Computed values

* H2PtTi2 [I4/mmm]: rev-vdW-DF2 cell volume per atom 10.3 Å3/atom
* ordered Sn0.2Ge0.8Te [I4/mmm]: r²SCAN+rVV10 enthalpy of formation -0.05 eV atom⁻¹
* Fe5Co3 [P4/mmm]: r2SCAN cell volume per atom 11.4 Å3/atom
* Li2V(PO4)F2 [Pc], element: Li: r²SCAN+U binding energy averaged over all Li atoms in the crystal 4.22 eV atom⁻¹, mean deinsertion voltage from the starting composition to the Li-free host 4.22 V, volume expansion on Li insertion, relative to the empty host 4.2 %, energy above competing phases after complete Li removal 86 meV/atom, gravimetric energy density as a cathode for Li-ion batteries 1144 Wh/kg
* GaInLi2Te4 [I-4]: HSEsol net magnetic moment μ 0.00 μB/atom
* BaHgO2 [R-3m]: r²SCAN+rVV10 cell volume per atom 23.4 Å3/atom; vs lab value: BaHgO2 (P6322): volume 20.59 Å³/atom (diffraction)
* Br5Fr4Tl [R-3m]: HSE06 calculated Eg^dir 4.52 eV
* Pt2Sc2Sn [P3m1]: r2SCAN calculated density 9.95 g/cm3, signed distance to the hull of all other phases (positive above) 13 meV/atom, atomisation energy per atom 5.71 eV atom⁻¹, total density of states (TDOS) at EF 0.17 per eV per atom
* Rb3GdBr6 [C2]: r²SCAN+rVV10 cell volume per atom 43.1 Å3/atom
* NiSe [Pca21]: r2SCAN calculated density 5.85 g/cm3, signed distance to the hull of all other phases (positive above) 120 meV/atom, atomisation energy per atom 3.82 eV atom⁻¹; vs lab value: NiSe (phase not stated): density 7.2 g/cm³ (300 K), cohesive energy 728 kJ/mol, or 3.77 eV per atom (heats of formation)
* MgGaAlO4 [Imma]: r2SCAN enthalpy of formation -2.82 eV atom⁻¹
* ScUS3 [Cmcm]: r²SCAN+rVV10 max. atomic moment 2.42 μ_B, magnetization 0.00 T, energy change from FM to the most stable non-FM ordering -19 meV per magnetic atom
* Y2UO6 [P-3m1]: r2SCAN net magnetic moment μ 0.00 μB/atom
* Co2Mn2RhSb [P-3m1]: r2SCAN max. atomic moment 3.62 μ_B, magnetization 1.43 T, absolute spin polarisation at the Fermi level 100 %, energy change from FM to the most stable non-FM ordering 113 meV per magnetic atom
* Ruddlesden-Popper FeO4Sr2: r2SCAN (remark: the magnetic order is undecided) net magnetic moment μ 0.55 μB/atom
* AlHO2 [Pnnm]: PBE net magnetic moment μ 0.00 μB/atom
* Br6LuY [Amm2]: r²SCAN+rVV10 net magnetic moment μ 0.00 μB/atom
* BLaPt2 [P6222]: r2SCAN enthalpy of formation -1.01 eV atom⁻¹
* PdSr7Zn [C2/m]: r2SCAN calculated density 3.26 g/cm3, atomisation energy per atom 2.18 eV atom⁻¹
* Ag3F14Ti2 [P-1]: r²SCAN+U enthalpy of formation -2.48 eV atom⁻¹
* Ac2Ge4MgZn3 [P-4m2]: r²SCAN+rVV10 shear modulus 34.4 GPa, elastic modulus (E) 89.1 GPa
* Ca(OH)2·H2O [Pm]: r²SCAN+rVV10 cell volume per atom 8.5 Å3/atom
* Li6O5Ti [I4mm]: DD-r²SCANH DD-r2SCANH minimum direct gap minus fundamental gap 0.43 eV
* Hg3O8Re2 [P-1], no spin: r²SCAN+rVV10 enthalpy of formation -1.29 eV atom⁻¹